DFT-PBEsol run on hcp cobalt metal, +2% axial strain along [0001] at fixed cross-section finished: DOS within ~0.2 eV of EF = 0.886 states/eV per atom, Fermi-surface average of vF = 3.690 10⁵ m/s, spin polarization P close to the Fermi level = -64.64 %, maximum site-projected spin moment = 1.596 μ_B, strain energy = 5.497 meV atom⁻¹, uniaxial stress (tension positive) = 8.539 GPa [measured: unstrained Co (P63/mmc): ordered moment 1.71 μB (powder, for Co)]